Calculated properties

Calculations on the (310) surface of Fe2Co13 (C2/m) with r2SCAN yield a WF of 4.6 eV.

With r2SCAN+rVV10, we obtain for a (10-1)-oriented surface of Sr2SiS4 (P21/m, #11) a VBM depth below vacuum of 4.7 eV.

Calculations on the neutral O vacancy (V_O) in Ca2BiO6As (Cmc21, #36) with r2SCAN yield a net magnetic moment of the vacancy supercell relative to the pristine supercell of 0.00 Bohr magnetons.

Calculations on a (010)-oriented surface of In7LaSe20 (Cm, #8) with r2SCAN+rVV10 yield a γ_surf of 0.5 J m⁻².

Calculations on Cu4USi2 (Cmmm, #65) with r2SCAN yield a maximum local magnetic moment of 2.28 Bohr magnetons, a magnetization of 0.00 T, a magnitude of the spin polarization at the Fermi level of 0.00 % and an energy gain of the FM state over the most stable alternative spin configuration of -50 meV per magnetic atom.

With r2SCAN, against HSE06's band edges, we obtain for Ag in an interstitial position (Ag_i) in SnIn2O5 (Pnma, #62) a depth ΔE of the deepest defect level from the closer of E_c and E_v of 1.02 eV.

With r2SCAN, we obtain for V3K2O8 fresnoite (remark: without LO-TO splitting) a highest-frequency Γ mode without LO–TO splitting of 1011 cm^-1. Experimentally, it has a highest zone-centre phonon of 972 cm⁻¹ (fresnoite, single crystal, polarised Raman scattering).

With r2SCAN, we obtain for Rb3Ge4 (Immm) a crystal density of 3.89 g cm⁻³, an energy above the convex hull of competing phases of 57 meV atom⁻¹, a cohesive energy per atom of 2.72 eV atom⁻¹ and a DOS(E_F) of 0.37 per eV per atom.

With RPBE, we obtain for the (100) surface of rock-salt ZrN (Fm-3m) (remark: on (100), O next to Zr, H to N and Zr) a dissociation barrier of adsorbed H2O (RPBE) of 0.27 eV and a transition-state energy E_TS for dissociative adsorption of H2O with the RPBE functional of -0.048 eV.

With RPBE, we obtain for the (11-2) surface of Co3AlSi5 (C2/c) a H adsorption energy (RPBE) of -0.487 eV, an adsorption energy of CO calculated with the RPBE functional of -1.46 eV and a ΔE(*H) − ΔE(*CO) (GGA-RPBE) of 0.97 eV.

With an optimally tuned hybrid (PBE-based, with a spin-orbit correction), we obtain for BiSrSbO6 (P312, #149) a calculated energy difference ΔE_g between the smallest direct and fundamental band gaps using the optimally tuned (OT) hybrid of 0.14 eV.

Calculations on SnZn5La2 (Cmcm, #63) with r2SCAN+rVV10, with faces that a learned potential relaxed and DFT didn't yield a nanoparticle formation energy ΔE_f at a size of 5 nm, using slab models relaxed only with a machine-learned interatomic potential of -0.317 eV atom⁻¹.

Calculations on CuAg7Ba8Te8F8 (I-4m2, #119) with r2SCAN+rVV10 yield a formation energy of -2.2 eV atom⁻¹.

With r2SCAN+rVV10, we obtain for a neutral Cu vacancy in KCuTe (P63/mmc) a net magnetic moment of the vacancy supercell relative to the pristine supercell of 0.00 Bohr magnetons.

Calculations on monoclinic BiSrO3 with r2SCAN yield an elongation of the Wulff shape of 1.009, a particle flatness (Wulff model) of 1.02, a percentage of total facet area from the dominant form in the equilibrium morphology of 28 %, a Wulff-shape surface energy Σγ_hkl A_hkl/ΣA_hkl of 0.72 J m⁻², a formation energy ΔE_f for a 5 nm crystallite of -1.907 eV atom⁻¹ and a sphericity (Wulff construction) of 0.94.

Calculations on MgSr3Se4 (P4/mmm, #123) with r2SCAN+rVV10 yield a bulk modulus of 49 GPa.

With r2SCAN, we obtain for Ga3Fe3Mn2 (C2/m, #12) an atomic volume of 13 A^3/atom.

With r2SCAN+rVV10, we obtain for a (10-11)-oriented surface of NbP (P-6m2, #187) a γ_surf of 2.5 J m⁻².

With r2SCAN+rVV10, we obtain for a (211)-oriented surface of Mo2VO6 (P42/mnm, #136) a WF of 5.0 eV.

With r2SCAN, we obtain for the (010) surface of AgCd15Be8O24 (P1) (remark: may be polar) a γ_surf of 0.9 J m⁻².

Calculations on OsInSr2O6 (P21/c, #14) with HSE06 yield a calculated band gap E_g of 2.5 eV.

Calculations on NaOCN (R3m, #160) with derived from HSE06, and from the study of self-trapping (r2SCAN, with the carrier's self-interaction removed), with any spin-orbit correction yield a calculated band gap (including any spin-orbit correction) minus the self-trapped hole level depth of 4.37 eV.

Calculations on MnBi7Sb24Se48 (Cm, #8) with r2SCAN+rVV10 (remark: the magnetic order is undecided) yield a total magnetic moment per atom of 0.1 μB per atom.

Calculations on a (21-30)-oriented surface of Ba4H6O (P63mc, #186) with r2SCAN yield a γ_surf of 0.4 J m⁻².

With r2SCAN+rVV10, we obtain for Bi2MgS4 (Fd-3m) an atomic volume of 26 A^3/atom.

With r2SCAN+rVV10, we obtain for the (211) surface of ScNi (Pm-3m) (no spin) a WF of 3.4 eV.

Calculations on hexagonal RuScSi with PBEsol yield a total magnetic moment per atom of 0.0 μB per atom.

Calculations on a (102)-oriented surface of WRu2Si (P4/mmm, #123) with r2SCAN yield a ΔE_H* (r2SCAN) of -1.03 eV.

Calculations on SnIn2CdAs4 (I-4, #82) with r2SCAN+rVV10 yield a crystal density of 5.63 g cm⁻³, a cohesive energy per atom of 3.06 eV atom⁻¹ and a DOS(E_F) of 0.002 per eV per atom.

With r2SCAN, we obtain for Zn6CuMn (P4/mmm, #123) a maximum local magnetic moment of 3.58 Bohr magnetons, a magnetization of 0.37 T, a magnitude of the spin polarization at the Fermi level of 22 % and an energy gain of the FM state over the most stable alternative spin configuration of 30 meV per magnetic atom.

With r2SCAN, we obtain for a (11-1)-oriented surface of ZnCu4Ge2S7 (Cc, #9) a γ_surf of 0.4 J m⁻².

With r2SCAN, we obtain for beta-HgS (F-43m) a total magnetic moment per atom of 0.0 μB per atom.